r2SCAN gives InSc2N3 [C2/m] (50% unlike-species pairs, C2/m ordering) an energy of formation of -1.43 eV/atom.

PBE predicts that Sr2ZnMoO6 [Fm-3m] has a lowest optical phonon at the zone centre (negative if imaginary) of -137.6 cm⁻¹.

PW91 predicts that a sheet of Mo2Se2STe (remark: doubtful) has an ionization energy of 4.93 eV.

PBE+U gives Gd2Rh5B4 [Fmmm] a net moment of 1.33 μB/atom.

PET-OMat-S (machine-learned potential) predicts that Al2Ga6P7As [P3m1] has a bulk modulus of 76 GPa.

PBE predicts that Cd7Si [P4/mmm] (+1% strain applied along the [001] axis) has a density of states within about 0.2 eV of the Fermi level of 0.355 states/eV per atom.

PBEsol predicts that a sheet of AgSbBr4 has a mean in-plane Young's modulus of the sheet of 11.36 N/m.

PBE gives Sr2CoIn3 [P63/mmc] a largest spin moment on one atom of 1.180 μB.

MACE-MPA-0 (machine-learned potential) predicts that ZrAl [P4/mmm] (+0.8% uniaxial strain along [001]) has a volume of 19.3 Å³/atom.

PBEsol predicts that ordered Mg0.5Zn0.5O [R-3m] (-1.5% biaxial strain parallel to (0001)) has a static permittivity of 14.9.

As measured, unstrained FePd (alloy, Fm-3m) has an ordered moment of 2.85 μB (for Fe). PBEsol gives FePd [P4/mmm] (lattice fixed to that of NiFe) an elastic constant C12 of 186.9 GPa, an elastic constant C13 of 394.8 GPa, an elastic constant C33 of 633.8 GPa, an elastic constant C44 of 243.5 GPa, a largest spin moment on one atom of 2.546 μB and a Poisson's ratio (Hill average) of 0.335.

GLLB-SC predicts that spinel Al2CdO4 [Fd-3m] (+0.8% strain applied along the [001] axis) has a theoretical smallest direct gap of 5.032 eV.

optB86b-vdW predicts that Ti2ZrSr3O9 [P-3m1] (remark: doubtful: it includes the strain energy of another functional's geometry) has an energy of formation of -3.44 eV/atom.

r2SCAN gives SnGeO4 [Pnc2] (+3% biaxial strain in the (001) plane) a lattice constant a of 5.157 Å, a lattice constant b of 4.694 Å, a lattice constant c of 5.404 Å, a density of 6.482 g/cm³, a mean distance to the nearest neighbour of 1.928 Å and a shortest distance from O to its first shell of neighbours of 1.897 Å.

LDA gives In3P2Sb [P3m1] a volume of 27.8 Å³/atom.

PBE predicts that rutile GeO2 [P42/mnm] has a hole mass (harmonic mean over directions) of 1.349 m_e.

r2SCAN predicts that Cd3Se2Te [P3m1] (+3% biaxial (0001) strain at constant perpendicular cell length) has a theoretical band gap of 0.55 eV.

PET-OMat-S (machine-learned potential) gives Li3PS4 [Pmn21] a volume of 20.0 Å³/atom.

PBE+D3(BJ) gives Mo3TaS6Se2 [Pm] (+2% biaxial (001) strain at constant perpendicular cell length) (remark: doubtful) a density of states within about 0.4 eV of the Fermi level of 0.246 states/eV per atom.

PET-MAD-S 1.6+D3(BJ) (machine-learned potential) predicts that Al2In2P3Sb [Amm2] (ordered Ima2 structure) has a volume of 24.7 Å³/atom.

vdW-DF predicts that Ni2PtCoRu4 [P4/mmm] has a density of states within about 0.2 eV of the Fermi level of 1.423 states/eV per atom, a spin polarisation near the Fermi level of -8.70 % and a largest spin moment on one atom of 1.158 μB.

HSE06 gives Sn2S2SeTe [P3m1] (lattice fixed to that of Mo2S2SeTe) a theoretical band gap of 0.00 eV.

PBEsol gives ordered Zr0.5Hf0.5Si2 [F222] a density of states within about 0.2 eV of the Fermi level of 0.319 states/eV per atom.

PBEsol predicts that a sheet of ZnO has an ionization energy of 4.21 eV.